Calculated properties

HSE predicts that LaMgPO (P4/nmm) has a calculated smallest direct band-gap energy Eg,dir of 2.27 eV, a crystal density of 4.49 g/cm3 and an energy relative to competing phases of 136 meV per atom.
HSE gives AgGeH₂SI₃ (Cc) a calculated energy gap of 2.30 eV.
r²SCAN gives the (001) surface of Ba₄Sr₂Ti₂V₃O₁₆ (I4/mmm) (remark: on (001), O next to Sr, H to O and Sr) a DFT-r2SCAN reaction barrier for H₂O dissociation from the adsorbed molecular precursor of 0.06 eV and a r²SCAN transition state energy for dissociative chemisorption of H₂O of -0.84 eV.
r²SCAN gives BaSr₉Be₄Ti₂N₁₂ (P4/nmm) (species: H2O) a −ΔE_rxn for H₂O uptake of 4.56 eV per molecule and a first-step H₂O uptake by mass of 2.1 %.
r²SCAN gives the (100) surface of Cs₆PtGa₄S₁₀ (C2/m) a surface energy of 0.18 J m-2.
r²SCAN predicts that the (1-11) surface of Bi₂Mg₁₆Cd₇Te₂₃ (P1) has a surface energy of 0.46 J m-2.
r2SCAN+rVV10 gives Rb₃K₃Sn₂O₃I₄ (P-3m1) a ΔHf of -1.65 eV atom⁻¹.
r2SCAN+U gives Mg₂Ni₂Ta₂O₉ (P3c1) a net magnetization of 0.00 μB/atom.
r2SCAN+D4 gives the (110) surface of AlMo₃Si₂(NH)₂(OH)N₆ (Cm) (remark: may be polar) a surface energy of 3.17 J m-2.
r2SCAN+rVV10 gives NaBeP (P6₃/mmc) a K0 of 56 GPa.
HSE06+D3 predicts that SiS2-type BeCl₂ has an average volume per atom of 21.6 Å^3/atom. As measured, BeCl2 (Ibam) has a volume of 22.58 Å³/atom (diffraction).
r2SCAN+rVV10 gives the (001) surface of C4N4S3 (Pbcn) a surface energy of 0.16 J m-2.